Calculated properties

Compound & Symmetry & Case & Method & Remark & Result & experimental value \\
\hline
rhombohedral elemental antimony & R$\bar{3}$m, no. 166 & at 2 GPa & PBE & doubtful & N(E) within ~0.2 eV of E$_F$ 0.097 states/eV per atom & - \\
Al$_3$N$_7$Sc$_4$ & R$\bar{3}$m, no. 166 & +2% biaxial strain in the (0001) plane & r2SCAN & - & theoretical energy band gap 0.8 eV & - \\
HfS$_8$Sn$_3$ & - & sheet, +1% biaxial strain in its plane & MACE-MPA-0+D3(BJ) (machine-learned potential) & - & strain energy per atom 2.424 meV atom⁻¹; average in-plane stress σ$_{2D}$ (+ tensile, − compressive) 0.961 N/m & - \\
LuAuSn & F-43m & - & r2SCAN & - & V/N 24 Å³/atom & volume 23.58 Å³/atom (diffraction) \\
ditantalum pentoxide & Cmmm, no. 65 & +3% uniaxial strain along [100] & PET-OMAD-S (machine-learned potential) & - & V/N 14 Å³/atom & unstrained Ta2O5 (Pmmm): volume 12.73 Å³/atom (diffraction) \\
β-RuTa & - & - & LDA+SOC & - & V/N 15 Å³/atom & volume 16.19 Å³/atom (diffraction) \\
ZrTi4N5 & Immm & -1% biaxial strain in the (001) plane & r2SCAN & - & V/N 10 Å³/atom & - \\
SmS & Fm-3m & - & PBEsol & - & cell length a 5.688 Å; ρ 6.583 g/cm³; mean nearest-neighbor separation 2.844 Å; shortest bond length from Sm to its first coordination sphere 2.844 Å; distance from Sm to its farthest first-shell neighbor 2.844 Å & a = 5.97 Å, density 5.717 g/cm³ (NaCl type, powder, 301 K, X-ray diffraction) \\
IrO$_8$Ru$_3$ & C2/m, no. 12 & -1.5% biaxial strain in the (001) plane & r2SCAN & - & V/N 10 Å³/atom & - \\
L10 NiZn & P4/mmm & -2.4% biaxial strain in the (001) plane, other dimensions held & PBE & - & N(E) within ~0.2 eV of E$_F$ 0.305 states/eV per atom; Fermi velocity averaged over the Fermi surface 7.433 10⁵ m/s; strain energy per atom 15.21 meV atom⁻¹; average in-plane normal stress (+ tensile, − compressive) -8.408 GPa & - \\
AlGaInP$_3$ & P3m1, no. 156 & - & PBEsol+D3(BJ) & - & directionally averaged hole effective mass (harmonic mean) 0.234 m_e & - \\
C$_2$Hf$_3$N$_2$Zr & I4/mmm, no. 139 & -2.25% biaxial strain in the (001) plane & r2SCAN & - & N(E) within ~0.2 eV of E$_F$ 0.203 states/eV per atom; average in-plane normal stress (+ tensile, − compressive) -16.39 GPa & - \\
Ni$_2$Y & Fd$\bar{3}$m, no. 227 & - & PET-OMat-S (machine-learned potential) & - & V/N 15 Å³/atom & volume 15.04 Å³/atom (diffraction) \\
Mo3Te & Fm-3m & - & PET-OMat-S (machine-learned potential) & - & bulk elastic modulus 176 GPa & - \\
GaN$_2$Sc & P3m1, no. 156 & - & PBE0 & - & theoretical minimum direct energy gap 4.120 eV & - \\
InAl3O6 & Cm & -1.5% biaxial strain in the (100) plane & PBEsol & - & distance from Al to its farthest first-shell neighbor 2.031 Å; lattice strain Δd/d$_0$ of the (100) planes 1.804 % & - \\